We ran DFT-HSE06 on SrHF [F-43m, no. 216] and found that its calculated band gap is 5.86 eV.
We ran r2SCAN+rVV10 on Zn2AlAsSe2 [P3m1] and found that its calculated band gap is 1.89 eV.
When scheelite-type CaZnF4 is calculated with DD-r2SCANH with spin-orbit coupling, the calculated band gap is 11.06 eV.
When Cs3TlCl4 [Fmm2, no. 42] is calculated with DFT-HSE06, the calculated band gap is 4.95 eV.
We ran DD-r2SCANH with spin-orbit coupling on Ca2TiSnO6 [R3, no. 146] and found that its calculated band gap is 5.80 eV.
When PbBrF [P4/nmm, no. 129] is calculated with DD-RSH-CAM with spin-orbit coupling, the calculated band gap is 3.89 eV.
We ran DFT-HSE06 on POBr9 [P21/m, no. 11] and found that its calculated band gap is 2.76 eV.
When InGa2N3 [Cmc21, no. 36] is calculated with DFT-HSE06, the calculated band gap is 2.19 eV.
When LuScW2N6 [Pc, no. 7] is calculated with DFT-HSE06, the calculated band gap is 2.16 eV.
When beta-HgCrO4 is calculated with DFT-HSE06, the calculated band gap is 2.73 eV.
We ran r2SCAN+rVV10 on KAlGe [P4/nmm] and found that its calculated band gap is 0.00 eV.
We ran DFT-HSE06 on ThTiBr4Cl4 [I-4, no. 82] and found that its calculated band gap is 3.19 eV.
Measurements on Tl4PbTe3 (I4/mcm) find a band gap of 0.19 eV (tetragonal, single crystal, ellipsometry / UV-vis diffuse reflectance). We ran r2SCAN+rVV10 on Tl4PbTe3 [I4/mcm, no. 140] and found that its calculated band gap is 0.38 eV.
In experiments on ZnIn2S4 (phase not stated), the band gap is 2.59 eV. We ran GW (G0W0 from r2SCAN) on ZnIn2S4 [P3m1, no. 156] (start: r²SCAN) and found that its calculated band gap is 1.36 eV.
We ran DD-r2SCANH with spin-orbit coupling on YAgS2 [Pnma, no. 62] and found that its calculated band gap is 3.56 eV.
We ran DFT-HSE06 on Cs3Ge3BrCl8 [Pmn21] and found that its calculated band gap is 2.13 eV.